Computed values

When Mg2SnSiAs4 (I-4, tetragonal) is calculated with DFT (PBEsol), the E_f is -0.28 eV per atom.
We ran DFT (PBEsol) on Cs2SeI4 (I4/mmm, tetragonal) (+3% (001) biaxial strain) (remark: without LO-TO splitting) and found that its highest-frequency Γ mode without LO–TO splitting is 150 1/cm.
We ran DFT (PBEsol) on AuGa2 (Ibam, orthorhombic) and found that its cell volume per atom is 17.6 A^3/atom. Measurements on AuGa2 (Fm-3m) find a volume of 18.57 Å³/atom (diffraction).
When Li3NbSe3Te (R3m, rhombohedral) is calculated with r2SCAN meta-GGA, the calculated density is 3.102 g/cm³, the mean nearest-neighbour distance is 2.502 Å, the a-axis lattice constant is 9.173 Å, the cell parameter along the c axis is 10.54 Å and the average of the 6 shortest interatomic distances from the Li site is 2.841 Å.
When MnPb4 (Im-3m) is calculated with MACE-MPA-0 (machine-learned potential), the cell volume per atom is 30.7 A^3/atom.
When SrBi2ZrO6 (R-3, rhombohedral) is calculated with DFT (PBEsol), the calculated Eg is 2.54 eV.
When TlSiTe3 (P-31m) is calculated with rVV10, the cell volume per atom is 32.6 A^3/atom.
When Ta8Pd (I4/mmm, tetragonal) is calculated with PET-MAD-S 1.6 (machine-learned potential), the Hill-averaged shear modulus GH is 58.03 GPa, the VRH-averaged elastic modulus E is 155.1 GPa, the elastic stiffness constant C11 is 215.0 GPa, the elastic stiffness constant C12 is 127.3 GPa, the elastic stiffness constant C13 is 133.1 GPa and the elastic stiffness constant C33 is 208.9 GPa.